Calculated properties

When orthorhombic BaZnPt2O6 in Amm2, No. 38 is calculated with MACE-MPA-0 (machine-learned potential) (remark: without LO-TO splitting), the top zone-centre optical mode is 631 1/cm.
When trigonal ordered Ga0.25In0.75As in P-3m1, No. 164 is calculated with WC, the calculated band gap is 0.00 eV. Experiment gives Ga0.25In0.75As (alloy, F-43m) a band gap of 0.57 eV (12 K, band-to-band photoluminescence peak).
When rhombohedral SrSnO3 in R-3, No. 148 is calculated with r2SCAN meta-GGA, the ΔE_f is -2.42 eV atom⁻¹.
When tetragonal ordered Mg0.5Cd0.25Zn0.25O in P-4m2, No. 115 (-0.5% uniaxial strain parallel to [001]) is calculated with SevenNet-0 (machine-learned potential), the volume is 13.4 Å³/atom.
We ran PET-OMAD-S (machine-learned potential) on tetragonal LaCuAl5 in P4/mmm, No. 123 (remark: without LO-TO splitting) and found that its top zone-centre optical mode is 305 1/cm.
When monoclinic In2S3 in C2/m, No. 12 (+3% biaxial (001) strain at constant perpendicular cell length) is calculated with r2SCAN meta-GGA, the calculated smallest direct gap is 1.433 eV. Measurements on unstrained In2S3 (β, I41/amd) find a smallest direct gap of 2.0 eV (300 K, optical).
When triclinic ordered Zn0.75Cd0.25S0.25Se0.5Te0.25 in P1, No. 1 (+0.8% uniaxial strain parallel to [001]) is calculated with DFT (PBEsol) (remark: doubtful), the mean clamped-ion dielectric constant is 7.745 and the direction-averaged n(0) is 2.783.
We ran HSE06 hybrid DFT on tetragonal Zr3ZnAl2 in P4/mmm, No. 123 and found that its calculated band gap is 0.00 eV.
When hexagonal Ti4InMgC2 in P-6m2, No. 187 is calculated with r2SCAN meta-GGA, the 300 K lattice-scattering resistivity in the basal plane is 12.68 μΩ·cm, the phonon-limited electrical resistivity ρ_c at 300 K is 88.38 μΩ·cm, the dimensionless electron–phonon coupling λ_el-ph is 0.201 and the electron MFP at 300 K is 10.35 nm.
When tetragonal Ca2AlO4 in I4/mmm, No. 139 is calculated with rMS-RPBEl, the electronic density of states near the Fermi level (within about 0.2 eV) is 0.887 states/eV per atom.
When orthorhombic ZnAg2SiS4 in Pmn21, No. 31 is calculated with r²SCAN+D3(BJ), the directionally averaged hole effective mass (harmonic mean) is 1.006 mₑ.
When Li2HgCl3I in P1 is calculated with r2SCAN meta-GGA, the low-frequency dielectric constant is 7.1.
When tetragonal ordered NaAl0.5Ga0.5Se2 in I-4, No. 82 is calculated with r2SCAN meta-GGA, the ΔE_f is -1.12 eV atom⁻¹.
When cubic AlTaO4 in F-43m, No. 216 is calculated with DFT (PBEsol) (remark: without LO-TO splitting), the top zone-centre optical mode is 1057 1/cm.
We ran r²SCAN+D3(BJ) on ε-InSe (-1.2% equibiaxial strain in (0001)) (remark: doubtful: two programs disagree under rev-vdW-DF2) and found that its κ_ph ∥ c at 300 K is 1.355 W/mK. Experimentally, unstrained InSe (R3m) has a thermal conductivity of 0.76 W/(m K) (along c, 295 K, time-domain thermoreflectance).
We ran DFT (PBEsol) on tetragonal Cd2AsBr in I-42d, No. 122 and found that its bulk modulus is 35 GPa.